Computed values

Within HSE, Ta substituting for Cd in CdIn2O4 (I41/amd) (1 in 4) (remark: doubtful: it includes the strain energy of another functional's geometry) is found to have a substitution energy E_sub of 0.06 eV.

The (001) surface of KCN (Pmmn) (10.5 Å film) was studied in DFT-LDA, where its surface energy σ equals 0.45 J m-2.

Within PET-OMat-S (machine-learned potential), the (11-20) surface of K2PdNiH6 (P-3m1) (5.6 Å film) is found to have a surface energy σ of 0.27 J m-2.

Within GGA-PBEsol, Fe2PtNi (I4/mmm) is found to have a heat of formation of -0.14 eV per atom.

Experimentally, bulk CdF2 (Fm-3m) has a smallest direct gap of 8.7 eV. Within HSEsol+SOC, the cadmium(II) fluoride(110) surface (P4_2/mnm, #136) (14.5-Å-thick slab) is found to have a calculated lowest direct bandgap of 4.361 eV.

Sc2Ag2Cr3WO16 (P-4m2, #115) was studied in HSE, where its calculated electronic band gap equals 2.46 eV.

Within GGA-PBEsol, Sc2RuGeSi (C2/m) is found to have a heat of formation of -0.93 eV per atom.

Within DFT-LDA, the SnBiSe3(010) surface (P2_1/m, #11) (6.0-Å-thick slab) is found to have a work function φ of 5.11 eV.

Within GGA-PBEsol, hafnium titanate (P4/nbm, #125) is found to have an average volume per atom of 10.3 Å³ per atom.

Within SevenNet-l3i5 (machine-learned potential), CrBO4 (I-4, #82) is found to have an elastic stiffness coefficient c44 of 3.39 GPa, a Poisson's ratio (Hill) of 0.318, a v_L (polycrystal) of 4.031 km s⁻¹, a v_t (polycrystal) of 2.084 km s⁻¹ and a θ_D from elastic constants of 293.6 K.

A neutral aluminum-on-yttrium antisite (4-fold site) in Y5InAl2 (Fmmm, #69) (32-atom simulation cell) was studied in DFT-LDA, where its electronic DOS in a window of about ±0.4 eV centered on the Fermi energy equals 1.094 states/eV per atom.

A (100) thin film of MgY2S3 (~8 Å slab cut parallel to {110} of the cubic parent structure, with La occupying the outermost Y sites) was studied in r²SCAN, where its work function φ equals 2.12 eV.